DFT results

According to DFT (r2SCAN), GaIn2AlN4 (Cmmm) (remark: without LO-TO splitting) has a highest Γ-point phonon frequency of 649 cm-1.
According to DFT (r2SCAN), the Ta-Au compound Ta<sub>4</sub>Au (Fmmm, No. 69) (-3% biaxial strain parallel to (010), zero out-of-plane strain) (remark: without LO-TO splitting) has a highest Γ-point phonon frequency of 192 cm-1.
According to DFT-PBEsol, Cu<sub>2</sub>Te<sub>2</sub>S (C2/m, No. 12) (remark: without LO-TO splitting) has a highest Γ-point phonon frequency of 305 cm-1.
According to MACE-MPA-0 (machine-learned potential), TiGaO<sub>3</sub> (titanium gallium oxide) (R-3, No. 148) (remark: without LO-TO splitting) has a highest Γ-point phonon frequency of 591 cm-1.
According to PET-OMat-S (machine-learned potential), VTl<sub>2</sub>F<sub>4</sub> (vanadium thallium fluoride) (I4/mmm, No. 139) (biaxially strained by +0.8% in the (001) plane) (remark: without LO-TO splitting) has a highest Γ-point phonon frequency of 412 cm-1.
At the BLYP level, Zr<sub>2</sub>GaP (zirconium gallium phosphide) (R-3m, No. 166) (remark: without LO-TO splitting) shows a highest Γ-point phonon frequency of 332 cm-1.
At the DFT-PBEsol level, MgAl<sub>2</sub>O<sub>4</sub> (magnesium aluminum oxide) (Cmcm, No. 63) (uniaxial strain ∥ [001]: +0.5%) (remark: without LO-TO splitting) shows a highest Γ-point phonon frequency of 778 cm-1. Measurements on unstrained MgAl2O4 (cubic spinel, Fd-3m) find a highest zone-centre phonon of 768 cm⁻¹ (single crystal, confocal Raman).
At the hybrid DFT (HSE06) level, the Pd-In compound PdIn (Pm-3m, No. 221) (biaxially strained by +1% in the (111) plane) (remark: without LO-TO splitting) shows a highest Γ-point phonon frequency of 144 cm-1.
According to HISS, orthorhombic RuB<sub>2</sub> (remark: without LO-TO splitting) has a highest Γ-point phonon frequency of 878 cm-1.
According to DFT-PBEsol, SiC (Imm2) (at 4 GPa) (remark: without LO-TO splitting) has a highest Γ-point phonon frequency of 945 cm-1. Experimentally, SiC (3-layer polytype, F-43m) at ambient pressure has a highest zone-centre phonon of 795 cm⁻¹ (Raman).
At the PET-OMat-S (machine-learned potential) level, the Nb-Ru-Pt compound NbRu<sub>2</sub>Pt (P4/mmm, No. 123) (remark: without LO-TO splitting) shows a highest Γ-point phonon frequency of 195 cm-1.
At the DFT-PBEsol level, the Co-Au compound CoAu<sub>3</sub> (R-3m, No. 166) (remark: without LO-TO splitting) shows a highest Γ-point phonon frequency of 234 cm-1.
At the optB88-vdW level, CsAgC2 (P4/mmm) (remark: without LO-TO splitting) shows a highest Γ-point phonon frequency of 1966 cm-1. In the lab, CsAgC2 (P42/mmc) shows a highest zone-centre phonon of 1965 cm⁻¹ (powder, Raman).
At the DFT (r2SCAN) level, CaRh<sub>2</sub>GaSi (calcium rhodium gallium silicide) (I4mm, No. 107) (at 10 gigapascals) (remark: without LO-TO splitting) shows a highest Γ-point phonon frequency of 407 cm-1.
According to DFT (r2SCAN), the Ca-Zn-Ga-Al compound CaZnGa<sub>2</sub>Al (I-4m2, No. 119) (biaxially strained by -1.5% in the (001) plane) (remark: without LO-TO splitting) has a highest Γ-point phonon frequency of 288 cm-1.
According to PET-MAD-S 1.6 (machine-learned potential), HfSnGe<sub>2</sub>O<sub>8</sub> (Pmmm, No. 47) (remark: without LO-TO splitting) has a highest Γ-point phonon frequency of 830 cm-1.
According to DFT-PBEsol, KBrCl<sub>2</sub> (P6<sub>3</sub>/mmc, No. 194) (remark: without LO-TO splitting) has a highest Γ-point phonon frequency of 309 cm-1.
At the PET-OMat-S (machine-learned potential) level, CrB-type YGe (uniaxial strain ∥ [100]: -3.6%) (remark: without LO-TO splitting) shows a highest Γ-point phonon frequency of 209 cm-1.
At the DFT (r2SCAN) level, SrCaY₂Au₄Zn₄ (C2/m, monoclinic) (+2.4% (001) biaxial strain) (remark: without LO-TO splitting) shows a highest Γ-point phonon frequency of 179 cm-1.
At the DFT (r2SCAN) level, Ti (P6/mmm, No. 191) (uniaxial strain ∥ [0001]: +0.75%) (remark: without LO-TO splitting) shows a highest Γ-point phonon frequency of 233 cm-1.
According to DFT (r2SCAN), the Y-Fe-Zn compound Y<sub>3</sub>Fe<sub>2</sub>Zn (P4/mmm, No. 123) (remark: doubtful: it relaxed to a cell whose proportions differ from the given one's by over 8%; without LO-TO splitting) has a highest Γ-point phonon frequency of 187 cm-1.
According to DFT (r2SCAN), CsI<sub>2</sub> (cesium iodide) (C2/m, No. 12) (biaxially strained by +2% in the (100) plane) (remark: without LO-TO splitting) has a highest Γ-point phonon frequency of 155 cm-1.
At the hybrid DFT (HSE06) level, K<sub>2</sub>Cd<sub>2</sub>OSe<sub>2</sub> (C2/m, No. 12) (remark: without LO-TO splitting) shows a highest Γ-point phonon frequency of 579 cm-1.
At the rVV10 level, Au<sub>2</sub>Ga<sub>2</sub>Se<sub>3</sub>S (Pm, No. 6) (lattice fixed to that of Au<sub>2</sub>Al<sub>2</sub>Se<sub>3</sub>S) (remark: without LO-TO splitting) shows a highest Γ-point phonon frequency of 330 cm-1.
According to PET-OMat-S (machine-learned potential), the La-Au-Sn compound LaAuSn (P6<sub>3</sub>mc, No. 186) (biaxially strained by -2% in the (0001) plane) (remark: without LO-TO splitting) has a highest Γ-point phonon frequency of 158 cm-1.
According to rVV10, ordered Hf<sub>0.75</sub>Zr<sub>0.25</sub>Se<sub>2</sub> (P-3m1, No. 164) (remark: without LO-TO splitting) has a highest Γ-point phonon frequency of 248 cm-1.
According to DFT-PBEsol, Ti<sub>2</sub>GeN (P6<sub>3</sub>/mmc, No. 194) (remark: without LO-TO splitting) has a highest Γ-point phonon frequency of 606 cm-1.
According to vdW-DF2, WSi<sub>2</sub>C<sub>3</sub> (Imm2, No. 44) (remark: without LO-TO splitting) has a highest Γ-point phonon frequency of 713 cm-1.
At the PET-OMat-S (machine-learned potential) level, Mg<sub>2</sub>Zn<sub>2</sub>S<sub>3</sub>Te (Amm2, No. 38) (remark: without LO-TO splitting) shows a highest Γ-point phonon frequency of 369 cm-1.
According to hybrid DFT (HSE06), the Hf-W-In compound Hf<sub>2</sub>WIn (P4/mmm, No. 123) (remark: without LO-TO splitting) has a highest Γ-point phonon frequency of 176 cm-1.
According to DFT (r2SCAN), RbO<sub>2</sub>Cl (Cmcm, No. 63) (+3.6% shear deformation between [001] and [100]) (remark: without LO-TO splitting) has a highest Γ-point phonon frequency of 829 cm-1.
According to rVV10, In<sub>2</sub>Ga<sub>2</sub>STe<sub>3</sub> (P3m1, No. 156) (biaxially strained by -1.5% in the (0001) plane) (remark: without LO-TO splitting) has a highest Γ-point phonon frequency of 269 cm-1.